DFT results

compound & space group & case & method & remark & result & lab value \\
\hline
Al$_6$Si$_5$ & R-3c & +1% strain applied along the [0001] axis & MVS & - & harmonic average of the effective mass of holes over crystal directions 0.367 m_e & - \\
Zn3P2O8 & P-1 & -2.25% uniaxial strain along [010], other dimensions held & PBEsol & - & harmonic average of the effective mass of holes over crystal directions 1.697 m_e; ΔE vs. the undeformed cell 2.278 meV per atom; applied uniaxial stress (σ > 0 for tension) -2.933 GPa & - \\
As2Se3 & C2/m & - & r2SCAN+D3(BJ) & doubtful & harmonic average of the effective mass of holes over crystal directions 0.273 m_e & - \\
CaInAlSe$_4$ & I-4 & +2% biaxial strain parallel to (100) & GLLB-SC & - & harmonic average of the effective mass of holes over crystal directions 1.438 m_e & - \\
V$_2$O$_5$ & P-1 & - & r2SCAN+D3(BJ) & - & harmonic average of the effective mass of holes over crystal directions 2.388 m_e & - \\
C7H4Br2Se & P21/m & - & r2SCAN+D3(BJ) & doubtful & harmonic average of the effective mass of holes over crystal directions 3.014 m_e & - \\
InVO$_4$ & Cmcm & +3% (001) biaxial strain, out-of-plane dimension fixed & PBEsol & - & harmonic average of the effective mass of holes over crystal directions 2.045 m_e; ΔE vs. the undeformed cell 16.00 meV per atom; avg. in-plane stress (+ = tension) 6.034 GPa & - \\
NaLi$_2$AgI$_4$ & Aem2 & - & r2SCAN+D3(BJ)-ATM & - & harmonic average of the effective mass of holes over crystal directions 1.149 m_e; energy relative to the I-42m ordering -1.522 meV per atom & - \\
ordered Pb3MgTe0.5S0.5Se3 & I4mm, #107 & - & r2SCAN & - & harmonic average of the effective mass of holes over crystal directions 0.119 m_e & - \\
MgZnC$_2$N$_4$ & R-3m & - & mBEEF & - & harmonic average of the effective mass of holes over crystal directions 1.411 m_e & - \\
Li$_6$H$_2$ClF$_3$ & Cm & - & r2SCAN & doubtful & harmonic average of the effective mass of holes over crystal directions 1.715 m_e & - \\
K$_2$CdSnI$_6$ & R3 & - & r2SCAN & - & harmonic average of the effective mass of holes over crystal directions 0.752 m_e & - \\
NaYIn2I6 & R3 & - & PBEsol & - & harmonic average of the effective mass of holes over crystal directions 1.383 m_e; G$_H$ 3.56 GPa; Hill-averaged Young's modulus 9.86 GPa; single-crystal elastic constant C11 21.55 GPa; single-crystal elastic constant C12 16.48 GPa & - \\
PbReF$_6$ & R-3 & - & PBEsol & doubtful & harmonic average of the effective mass of holes over crystal directions 2.791 m_e & - \\
Ho$_2$CN$_2$O$_2$ & P-3m1 & P = 5 GPa & PBEsol & doubtful & harmonic average of the effective mass of holes over crystal directions 7.863 m_e & - \\
Mg$_4$SSe$_2$Te & C222 & +0.8% strain applied along the [001] axis & r2SCAN & - & harmonic average of the effective mass of holes over crystal directions 1.363 m_e; ΔE vs. the undeformed cell 0.146 meV per atom; applied uniaxial stress (σ > 0 for tension) 0.227 GPa & - \\
KSiN$_5$O$_2$ & P2$_1$/c & - & PBEsol & doubtful & harmonic average of the effective mass of holes over crystal directions 6.921 m_e & - \\
CH$_7$P$_7$O$_4$ & Pc & P = 3 GPa & HSEsol & doubtful & harmonic average of the effective mass of holes over crystal directions 1.128 m_e & - \\
SiO$_2$ & Cc & [010]–[001] shear strain: +4.5% & GLLB-SC & doubtful & harmonic average of the effective mass of holes over crystal directions 2.326 m_e & - \\
MoW$_3$S$_8$ & Imm2 & - & r2SCAN+D3(BJ) & - & harmonic average of the effective mass of holes over crystal directions 0.670 m_e & - \\
C$_6$H$_{14}$Fe$_2$N$_4$O$_4$S$_2$ & P-1 & - & r2SCAN+rVV10 & doubtful & harmonic average of the effective mass of holes over crystal directions 4.045 m_e & - \\
SrHOBr & P6$_3$mc & - & PBEsol+D3 & - & harmonic average of the effective mass of holes over crystal directions 1.281 m_e & - \\
BaIn$_2$O$_4$ & P2$_1$/m & - & PBEsol & - & harmonic average of the effective mass of holes over crystal directions 1.412 m_e & - \\
Ag$_3$VTe$_4$ & P-43m & - & r2SCAN & - & harmonic average of the effective mass of holes over crystal directions 0.467 m_e & - \\
C$_6$H$_5$IN$_2$ & P-1 & - & r2SCAN+D4 & doubtful & harmonic average of the effective mass of holes over crystal directions 3.687 m_e & - \\
Al$_2$PSb & I-42d & - & r2SCAN & - & harmonic average of the effective mass of holes over crystal directions 0.336 m_e & - \\
cubic BAs & F-43m & - & GLLB-SC & - & harmonic average of the effective mass of holes over crystal directions 0.229 m_e & - \\
3R-CuAlO$_2$ & - & - & LAK & - & harmonic average of the effective mass of holes over crystal directions 2.805 m_e & hole mass = 0.9 m_e (delafossite 3R, single crystal, in the basal plane, 300 K, ARPES) \\
ZnIn4P4S & R3m & - & PBEsol & - & harmonic average of the effective mass of holes over crystal directions 0.158 m_e & - \\
ScGe$_2$BiTe$_5$ & P3m1 & -2% biaxial strain parallel to (0001) & rev-vdW-DF2 & - & harmonic average of the effective mass of holes over crystal directions 0.192 m_e; ΔE vs. the undeformed cell 6.210 meV per atom; avg. in-plane stress (+ = tension) -1.678 GPa & - \\
BaMoO$_4$ & I4$_1$/a & P = 16 GPa & HSE06 & doubtful & harmonic average of the effective mass of holes over crystal directions 2.331 m_e & - \\
Li$_2$TiCl$_6$ & P-31m & - & r2SCAN+D3(BJ) & - & harmonic average of the effective mass of holes over crystal directions 1.371 m_e & - \\